Computed values

[MACE-MPA-0 (machine-learned potential)] IrRh2Co9 [P-62m], +1.5% biaxial strain in the (0001) plane: volume = 12.3 Å³/atom
[PBE+U] CdV2P4O14 [P-1]: lattice constant a = 4.891 Å, lattice constant b = 7.072 Å, lattice constant c = 7.964 Å; vs experimental value: a = 4.783, b = 6.97, c = 7.764 Å (crystal structure refinement, on the paper's own axes)
[LDA] Cs2Ag2TiTe4 [P42/mcm] (remark: doubtful: it includes the strain energy of another functional's geometry): energy of formation = -0.72 eV/atom
[HSE06@PBE] Ba3ICl5, two-dimensional crystal: computed band gap = 5.92 eV
[LDA] NaLi2CuTiSe4 [P-42m], at 4 GPa: computed smallest direct gap = 1.883 eV
[r²SCAN] ordered Zr0.5Hf0.5O2 [P21/c], -2.25% uniaxial strain along [001]: energy relative to the unstrained cell = 3.604 meV/atom, uniaxial stress, positive in tension = -3.966 GPa
[r²SCAN] delta2-MoN: density of states within about 0.2 eV of the Fermi level = 0.451 states/eV per atom, mean Fermi velocity = 7.185 10⁵ m/s
[PET-OMat-S (machine-learned potential)] Sn2FeNbO6 [Pmm2]: lowest optical phonon at the zone centre (negative if imaginary) = -107.6 cm⁻¹
[MACE-MPA-0 (machine-learned potential)] RhCuAl [Fmmm]: volume = 14.0 Å³/atom
[rigid-ion Morse (force field)] cubic BaSnO3 [Pm-3m], -2% biaxial strain in the (111) plane: energy relative to the unstrained cell = 11.65 meV/atom, mean in-plane stress, positive in tension = -6.854 GPa
[MACE-MPA-0 (machine-learned potential)] Ag3PO4 [P-43n]: energy of formation = -1.21 eV/atom; vs experimental value: formation enthalpy = -1005 kJ/mol (298 K)
[r²SCAN] Au2CoSn [Fm-3m]: net moment = 0.52 μB/atom